Simulation summary

r²SCAN+D3(BJ) predicts that a sheet of 4H-SnS2 (space group P63mc) (1 layer) has an E_vac − E_CBM of 5.2 eV. As measured, SnS2 (P-3m1) has an electron affinity of 4.16 eV (single crystal, 300 K, slight surface contamination, possible band bending, XPS and IPES).
hybrid DFT (HSE06) gives a (110) film of K2SiF6 (about 12 Å thick) an E_vac − E_CBM of 1.3 eV.
DFT-LDA predicts that the (11-20) surface of In2S3 (space group R-3) (9.7 Å film) has an E_vac − E_CBM of 5.6 eV.
HSE06@PBE gives a two-dimensional (2D) nanosheet of ordered MoTe1.5S0.5 (space group Cm) (1-layer slab) (remark: doubtful) an E_vac − E_CBM of 3.7 eV.
DFT (PBE) predicts that a sheet of SnGeS2 has an E_vac − E_CBM of 3.1 eV.
r²SCAN+D4 gives the (100) surface of InI (space group Cmcm) (9.5 Å film) an E_vac − E_CBM of 3.4 eV.
DFT (PBEsol) gives the (0 0 1) face of Si-I (5.4 Å thick hydrogen-passivated film) an E_vac − E_CBM of 3.5 eV.
DFT (PBE) gives the (11-20) face of scandium gallium oxide ScGaO3 (space group R3c) (5.2-Å-thick slab) an E_vac − E_CBM of 3.8 eV.
DFT (PBE) predicts that the (0 1 0) face of GeSi2N4 (space group P21/m) (5.9-Å-thick slab) has an E_vac − E_CBM of 4.3 eV.
DFT (PBEsol) gives a two-dimensional (2D) nanosheet of bismuth telluride Bi2Te3 an E_vac − E_CBM of 4.5 eV.
DFT (r2SCAN) predicts that a two-dimensional (2D) nanosheet of AlOCl (space group Pmmn) (1-layer slab) has an E_vac − E_CBM of 1.3 eV.
PBE+D3 predicts that the (1 1 0) face of lithium copper oxide LiCuO (space group I4/mmm) (12.0-Å-thick slab) has an E_vac − E_CBM of 2.4 eV.
DFT (PBEsol) gives the (1 1 0) face of sphalerite (ZnS) (7.6-Å-thick slab) an E_vac − E_CBM of 3.6 eV. When it is measured, the electron affinity is 3.8 eV ((110) face, photoemission ionisation energy minus band gap).
DFT-LDA gives the (110) surface of chalcopyrite MgSiN2 (space group I-42d) (4.9 Å film) an E_vac − E_CBM of 3.2 eV.
SCAN predicts that the (1 0 0) face of Ga3AsSb2 (space group I-4m2) (4.2-Å-thick slab) has an E_vac − E_CBM of 4.1 eV.
DFT (PBEsol) gives the (11-20) face of ordered Mg0.5Zn0.5O (space group P3m1) (8.2-Å-thick slab) an E_vac − E_CBM of 3.6 eV.